First-principles data

| crystal | space group | system | theory | remark | result | expt. |
|---|---|---|---|---|---|---|
| ordered In$_{0.625}$Al$_{0.375}$N | C2/m | C2/m order with 58% unlike pairs | HSE06@PBE | doubtful: the cells may differ in a second way, such as a distortion that only some of them made, so their differences needn't come from the stated change | calculated band gap 1.60 eV | - |
| ordered SnS$_{0.8}$Se$_{0.2}$ | Immm | -1% biaxial strain in the (001) plane | PBE | - | energy relative to the unstrained cell 1.718 meV/atom; mean in-plane stress, positive in tension -1.047 GPa | - |
| ordered Ge$_{0.5}$Sn$_{0.5}$O$_{2}$ | F-43m | - | r2SCAN | - | shear modulus (Hill average) 20.97 GPa; Young's modulus (Hill average) 58.93 GPa; elastic constant C11 117.0 GPa; elastic constant C12 96.45 GPa; elastic constant C44 33.71 GPa | - |
| RbCuMnS$_{2}$ | I-4m2 | -1% biaxial strain in the (100) plane | SevenNet-l3i5 (machine-learned potential) | - | volume 21.8 Å³/atom | - |
| tetragonal tin monophosphide | - | - | BLYP | doubtful: it includes the strain energy of another functional's geometry | formation energy 0.13 eV/atom | - |
| Zn$_{2}$PbSn | Pm | -2% biaxial strain in the (001) plane | PBE | - | density of states within about 0.2 eV of the Fermi level 0.410 states/eV per atom; mean Fermi velocity 11.03 10⁵ m/s; energy relative to the unstrained cell 4.716 meV/atom; mean in-plane stress, positive in tension -1.546 GPa | - |
| ordered Zr$_{0.5}$Ti$_{0.5}$Si | Pmn2$_{1}$ | +1% biaxial strain in the (001) plane | rev-vdW-DF2 | - | density of states within about 0.2 eV of the Fermi level 0.289 states/eV per atom | - |
| magnesium silicon nitride (MgSiN$_{2}$) | P3m1 | - | TPSS | - | calculated smallest direct gap 1.674 eV | MgSiN2 (Pna21): smallest direct gap 6.35 eV (film, optical transmittance) |
| RuNiSi$_{2}$ | P2$_{1}$ | -2% uniaxial strain along [010] | MACE-MPA-0 (machine-learned potential) | - | volume 12.1 Å³/atom | - |
| Cs$_{2}$TlNiF$_{6}$ | Fm-3m | - | LDA | - | density of states within about 0.2 eV of the Fermi level 0.299 states/eV per atom; spin polarisation near the Fermi level 97.60 %; largest spin moment on one atom 0.876 μB | - |
| Ca$_{2}$ZrRuO$_{6}$ | P4/mmm | - | AM05 | not the ground state | density of states within about 0.2 eV of the Fermi level 0.476 states/eV per atom | - |
| Co$_{2}$PtNiSi$_{4}$ | Pm | -1% biaxial strain in the (001) plane | PBEsol | - | longest distance from Co to its first shell of neighbours 2.824 Å; strain normal to the (001) plane 0.905 % | - |
| Sc$_{2}$GeSb$_{2}$Se$_{7}$ | P-3m1 | +1.5% biaxial strain in the (0001) plane | LDA | - | electron effective mass 0.23 m_e | - |
| NbWS$_{2}$Te$_{2}$ | P-6m2 | +5.4% shear strain between [11-20] and [1-100] | LDA | - | density of states within about 0.2 eV of the Fermi level 0.597 states/eV per atom | - |
| ordered In0.5Ga0.5AlO3 | R3 | external pressure of 5 GPa | GW (G0W0@PBE) | - | calculated smallest direct gap 5.624 eV | - |
| antifluorite dilithium telluride | Fm-3m | - | RPBE+D3 | - | volume 22.3 Å³/atom | volume 22.93 Å³/atom (diffraction) |